Simulation summary

tetragonal HfZrTi2N4 (P4/mmm, No. 123)
functional: PBEsol
bulk modulus: 281 GPa

tetragonal HfNbC2 (P4/mmm, No. 123)
functional: PBEsol
bulk modulus: 284 GPa

tetragonal RhPtRuAl3 (P4mm, No. 99)
functional: PET-OMat-S (machine-learned potential)
bulk modulus: 190 GPa

hexagonal delafossite CuScO2
functional: PET-OMAD-S (machine-learned potential)
bulk modulus: 143 GPa

tetragonal ordered KBr0.5Cl0.5 (P4/mmm, No. 123)
functional: PBEsol
bulk modulus: 17 GPa

cubic ScP (Fm-3m, No. 225), lattice fixed to that of ScAs
functional: PET-OMat-S (machine-learned potential)
bulk modulus: 64 GPa

hexagonal LiBaBi (P6_3/mmc, No. 194)
functional: PET-OMAD-S (machine-learned potential)
bulk modulus: 27 GPa

Heusler LiRhGa2
functional: LDA
bulk modulus: 134 GPa

trigonal TaNbSi (P3m1, No. 156)
functional: PBEsol
bulk modulus: 171 GPa

WMo3N4 (P-6m2)
functional: MACE-MPA-0 (machine-learned potential)
bulk modulus: 429 GPa

tetragonal CdPbF4 (P4/mmm, No. 123)
functional: PBEsol
bulk modulus: 92 GPa

fcc Ag
functional: PBEsol
bulk modulus: 118 GPa
measured: bulk modulus 100.7 GPa (300 K)

B1 RbCl
functional: PET-OMAD-S (machine-learned potential)
bulk modulus: 16 GPa
measured: bulk modulus 16.3 GPa (295 K, average of room-temperature measurements in Landolt-Börnstein)

trigonal ordered Sc0.5Ga0.5N (P3m1, No. 156), lattice fixed to that of ScInN2
functional: PBEsol
bulk modulus: 80 GPa

NaLiS (F-43m)
functional: PBE
bulk modulus: 33 GPa

rhombohedral ordered AlAs0.5P0.5 (R-3m, No. 166)
functional: LDA
bulk modulus: 101 GPa